Calculated properties

Within HSE06, a monoclinic TiSiN2O(010) slab (space group Cc, no. 9) (5.8-Å-thick slab) is found to have an ionization energy of 6.07 eV. rhombohedral Bi2Te2Se (space group R-3m, no. 166) was studied in PBE+D3(BJ), where its lattice constant a equals 4.289 Å, its lattice constant c equals 29.69 Å, its density equals 7.919 g/cm³, its mean distance to the nearest neighbour equals 3.053 Å and its mean spacing of the layers equals 9.898 Å. Measurements on it find a = 4.281, c = 29.922 Å (powder X-ray diffraction) and a density of 7.5 g/cm³ (kawazulite).